Task: estimate the DFT (PBEsol) result for FeRu4In5 in P4/mmm (in the unit cell of FeCo4In5).
Answer: net magnetization 0.19 Bohr magnetons per atom

Q: What does DFT (r2SCAN) give for BaVMnP2 in I-4m2 (ε_biax = -2.25% in the (001) plane, all other strains zero) (remark: doubtful)?
A: The net magnetization is 0.31 Bohr magnetons per atom.

Q: What does HSE12s give for V2Bi5O12 in C2/m (spin-polarized, FM)?
A: The net magnetization is 0.05 Bohr magnetons per atom.

As measured, unstrained CoFe (Pm-3m) has a saturation moment per atom of 2.42 μB (ordered alloy).
Task: estimate the PBEsol+SOC result for CsCl-type CoFe (-0.8% axial strain in the [001] direction).
Answer: net magnetization 2.23 Bohr magnetons per atom

Q: What does MS0 give for ScTi2AsO6 in R3?
A: The net magnetization is 0.20 Bohr magnetons per atom.

Q: What does DFT (PBEsol) give for MnFeCo3Ni3 in C2/m?
A: The net magnetization is 1.37 Bohr magnetons per atom.

Task: estimate the DFT (PBEsol) result for Ca3NiTiO6 in R-3c.
Answer: net magnetization 0.18 Bohr magnetons per atom

Q: What does PBE0 give for BaFeSeO6 in C2 (parallel spin configuration)?
A: The net magnetization is 0.22 Bohr magnetons per atom.

Task: estimate the DFT (PBEsol) result for Fe4CoPd2Ni in P4/mmm.
Answer: net magnetization 1.69 Bohr magnetons per atom

Task: estimate the rVV10 result for CoNi3Al4 in P4/mmm.
Answer: net magnetization 0.10 Bohr magnetons per atom

Task: estimate the hybrid DFT (HSE06) result for CdMnSi in P4/nmm (in the unit cell of MgMnSi).
Answer: net magnetization 1.27 Bohr magnetons per atom

Task: estimate the PBEsol+SOC result for Mn2InAl in P4/mmm (remark: doubtful: the cells may differ in a second way, such as a distortion that only some of them made, so their differences needn't come from the stated change).
Answer: net magnetization 1.21 Bohr magnetons per atom

Q: What does hybrid DFT (HSE06) give for Ti2CuAl3 in P63/mmc (+3.6% shear strain between [11-20] and [0001])?
A: The net magnetization is 0.31 Bohr magnetons per atom.

Q: What does DFT-LDA give for IrCo2PdGa4 in R-3m?
A: The net magnetization is 0.17 Bohr magnetons per atom.

Q: What does DFT (r2SCAN) give for Ba2LaRhO6 in C2/m?
A: The net magnetization is 0.20 Bohr magnetons per atom.

Q: What does HISS give for FeSnPb in Ima2 (spin-polarized, FM)?
A: The net magnetization is 0.93 Bohr magnetons per atom.

Task: estimate the mTASK result for Ba2UCrO6 in P4/mmm (ordered P4/mmm structure with 33% unlike-atom pairs).
Answer: net magnetization 0.40 Bohr magnetons per atom

In the lab, unstrained MnCo2Si (Heusler L2_1, Fm-3m) shows a saturation moment per atom of 1.25 μB (low temperature magnetometry).
Q: What does hybrid DFT (HSE06) give for full-Heusler MnCo2Si (-2% isotropic strain within the (111) plane)?
A: The net magnetization is 1.26 Bohr magnetons per atom.

Task: estimate the OFR2 result for Co3PtCu4 in P2/m (+1.6% isotropic strain within the (001) plane).
Answer: net magnetization 0.68 Bohr magnetons per atom

Q: What does DFT (PBEsol) give for Sc4RhCo2Hg in R-3m (-2.4% biaxial strain in the (0001) plane)?
A: The net magnetization is 0.00 Bohr magnetons per atom.

Task: estimate the DFT-LDA result for Cu4ZnCdO8 in F-43m.
Answer: net magnetization 0.00 Bohr magnetons per atom

Q: What does HISS give for HfZrCo4 in P-3m1 (remark: doubtful: the cell isn't fully relaxed)?
A: The net magnetization is 0.66 Bohr magnetons per atom.

Q: What does rVV10 give for HfVSe3Te in P3m1?
A: The net magnetization is 0.19 Bohr magnetons per atom.

Q: What does DFT (PBEsol) give for Sm4SbSe3 in I4/mmm (-3% biaxial strain in the (001) plane, other dimensions held)?
A: The net magnetization is 2.86 Bohr magnetons per atom.